Calculated properties

ordered Cs$_{0.5}$K$_{0.5}$HF$_{2}$ (I422) / DFT (PBEsol) / computed E$_{g}$: 6.49 eV
gamma-triphosphorus pentanitride, (1 0 0) face, 5.2 Å thick film / PBE0@PBE / computed E$_{g}$: 3.87 eV; vs experiment: P3N5 (amorphous): optical gap 5.1 eV (film, approximate value)
rock-salt calcium oxide (Fm$\bar{3}$m), (1 1 0) face, 3.4 Å thick film / PBE0@PBE / computed E$_{g}$: 4.43 eV; vs experiment: bulk CaO (NaCl type, Fm-3m): band gap 7.0 eV (approximate value)
theta-Al$_{2}$Cu, (1 0 0) face, 9.0 Å thick film / PBEsol+D3(BJ) / computed E$_{g}$: 0.00 eV; vs experiment: bulk Al2Cu (Al2Cu type, I4/mcm): band gap 0 eV (a metal, no gap)
NaAgTiWO$_{6}$ (R3) / GW (G₀W₀@PBEsol) / computed E$_{g}$: 3.39 eV
ScInGeSiO$_{7}$ (P1) / GW (G₀W₀@PBE) / computed E$_{g}$: 5.31 eV
ordered Sr$_{0.5}$Ca$_{0.5}$H$_{2}$, thin film exposing the (010) face, around 14 Å in thickness, indices relative to the ordered structure's axes, outermost H exchanged for F / hybrid DFT (HSE06) / computed E$_{g}$: 3.46 eV
tetragonal stannous fluoride / hybrid DFT (HSE06) / computed E$_{g}$: 4.15 eV
W2S3Te (Pmn21), sheet, 2 layers / HSE06@PBE / computed E$_{g}$: 1.20 eV
Rb$_{2}$OsBr$_{6}$ (Fm$\bar{3}$m), (1 1 1) face, 11.9 Å thick film / DFT (PBEsol) / computed E$_{g}$: 0.00 eV
Ge$_{4}$H, ultrathin sheet / optB88-vdW / computed E$_{g}$: 0.00 eV
ordered TiSi$_{0.5}$Ge$_{0.5}$ (C2/m), (0 1 0) face, 3.6 Å thick film / DFT (PBEsol) / computed E$_{g}$: 0.00 eV
cuprite-type Ag2O (Pn-3m), (111) surface, 8.0 Å film / HSE06+D3(BJ)-ATM / computed E$_{g}$: 1.59 eV; vs experiment: bulk Ag2O (Pn-3m): band gap 1.2 eV
HfWNi$_{4}$, thin film exposing the (100) face, film thickness ca. 8 Å, Miller indices {001} in the underlying tetragonal lattice, Pt substitution at the outermost Ni positions / DFT (LDA) / computed E$_{g}$: 0.00 eV
ordered Na$_{0.5}$Li$_{0.5}$Ta$_{0.5}$Nb$_{0.5}$O$_{3}$ (R3) / DFT (r2SCAN) / computed E$_{g}$: 3.76 eV
rock-salt potassium chloride (Fm$\bar{3}$m) / DFT (PBEsol) / computed E$_{g}$: 5.13 eV; vs experiment: band gap 8.1 eV (threshold of recombination-luminescence excitation)
YTaCl8 (P2) / HSE06@PBE / computed E$_{g}$: 3.54 eV
Ga2SeS (P3m1) / DFT (LDA) / computed E$_{g}$: 0.92 eV
3R-WS2 (R3m), sheet, 1 layer / HSE06@PBE / computed E$_{g}$: 2.37 eV; vs experiment: WS2 (R3m): optical gap 2.02 eV (film, 1 layer, photoluminescence band centre)
BiSbTe$_{3}$ (R3m), ultrathin sheet, 2-layer slab / r2SCAN+rVV10 / computed E$_{g}$: 0.62 eV
ordered In$_{0.5}$Ga$_{0.5}$S$_{0.5}$Se$_{0.5}$ (R3m) / PBE+D3(BJ) / computed E$_{g}$: 0.55 eV
Hf$_{3}$SnO$_{8}$ (C2/m) / DFT (PBE) / computed E$_{g}$: 2.61 eV
WSeTe (P$\bar{3}$m1), ultrathin sheet, 3-layer slab / HSE06@PBE / computed E$_{g}$: 1.09 eV
ordered Cs$_{0.5}$K$_{0.5}$Br (R$\bar{3}$m), (11$\bar{2}$0) face, 7.5 Å thick film / DFT (PBE) / computed E$_{g}$: 3.53 eV